rVV10 gives As substituting for Si (site 7 of 7) in Sn3Si7 (space group R3m) (4.76% As) a density of states within about 0.4 eV of the Fermi level of 0.129 states/eV per atom.
PBE predicts that the (111) cubic potassium bromoplatinate surface (space group Fm$\bar{3}$m) (17.3-Å-thick slab) has an electron affinity of 4.97 eV.
r2SCAN+D3(BJ) predicts that a two-dimensional structure of trigonal Ga$_{2}$SeS (space group P3m1) (3L) (remark: doubtful) has an electron affinity of 4.16 eV.
PBEsol predicts that monoclinic Li$_{7}$VAs$_{4}$ (space group C2/c) has a lattice constant a of 13.27 Å, a lattice constant b of 6.016 Å, a lattice constant c of 11.91 Å and a β of the conventional cell of 116.7 °.
PBEsol gives tetragonal Li$_{2}$Mg$_{3}$As$_{2}$Se (space group P4/mmm) an elastic constant C33 of 100.5 GPa and an elastic constant C44 of 23.86 GPa.
HSE06@PBE gives the (11-20) surface of AlGaN2 (space group P3m1) (6.3 Å film) an ionization energy of 6.73 eV.
PBEsol gives a slab model of the (111) surface of Al$_{3}$Ag (about 9 Å thick, with tin in place of the outermost silver) a mean distance to the nearest neighbour of 2.838 Å, a height between the outermost atoms of 8.765 Å and a distance from a replaced site to the nearest atom of the rest of the film of 2.982 Å.
PBEsol predicts that Rh3Te2 (space group Cmcm) has a lattice constant a of 3.696 Å, a lattice constant b of 12.36 Å, a lattice constant c of 7.713 Å, a density of 10.63 g/cm³, a mean distance to the nearest neighbour of 2.631 Å and a shortest distance between two atoms of 2.612 Å. Experiment gives Rh3Te2 (Cmcm) a = 3.697, b = 12.446, c = 7.694 Å (diffraction, on the paper's own axes).
PBE predicts that trigonal Gd$_{8}$O$_{8}$Se$_{3}$S (space group P$\bar{3}$m1) has a density of 7.613 g/cm³, a mean distance to the nearest neighbour of 2.449 Å, a lattice constant a of 7.796 Å, a lattice constant c of 6.858 Å, a mean distance from Se to its 6 nearest neighbours of 2.999 Å and a mean distance from S to its 6 nearest neighbours of 2.973 Å.
HSEsol predicts that the (10-10) surface of hexagonal diamond Si (space group P63/mmc) (13.3 Å film, hydrogen-capped) has an electron affinity of 3.63 eV.
PBE predicts that a neutral vacant N site in beta-TaNO (24-atom host supercell) has a mean outward shift of the defect site's first shell of neighbours of 0.009 Å and a largest shift of a host atom of 0.100 Å.
MACE-MPA-0 (machine-learned potential) predicts that the (010) orthorhombic NiAsP surface (space group Pca2$_{1}$) (11.1-Å-thick slab) has a surface energy of 0.62 J/m2.
PBE predicts that substitutional F on the N site (next to 6 Nb) in hexagonal TaNbN$_{2}$ (space group P$\bar{6}$m2) (25% F-doped) has a density of states within about 0.4 eV of the Fermi level of 0.349 states/eV per atom.
PBE predicts that a neutral vacant In site in trigonal InAl$_{3}$N$_{4}$ (space group P3m1) (32-atom host supercell) (remark: doubtful: the moment doesn't fit the electron count, so bands are partly filled on this k-mesh) has a net spin moment of the cell of 2.064 μB and a largest spin moment on one atom of 0.195 μB.
LDA gives a neutral Ge interstitial in trigonal SnGeS$_{4}$ (space group P3m1) (24-atom simulation cell, with respect to the elemental phases) (remark: doubtful: it includes the strain energy of another functional's geometry) a defect formation energy of -0.18 eV.
PBE gives sulvanite-type copper tantalum sulfide (space group P$\bar{4}$3m) a mean electronic relative permittivity of 5.963, a long-wavelength refractive index (mean over directions) of 2.442 and a birefringence (extraordinary less ordinary index) of 0.000. When Cu3TaS4 (P-43m) is measured, the refractive index is 2.45 (film, at 477 nm, optical interference fringes).